According to rev-vdW-DF2, MnS2 (P63mc) (-1.2% biaxial strain in the (0001) plane) has an atomic volume of 17.4 Å^3/atom. Experimentally, unstrained MnS2 (Pa-3) has a volume of 18.76 Å³/atom (diffraction).
At the HSE level, HfGaIr2 (Fm-3m) shows an atomic volume of 15.7 Å^3/atom.
According to PET-OMat-S (machine-learned potential), Au4Pt2Ca (I4/mmm) ([110] axis strained uniaxially by -1.2%) has an atomic volume of 18.9 Å^3/atom.
At the r²SCAN level, LaSc6InN8 (C2/m) shows an atomic volume of 12.6 Å^3/atom.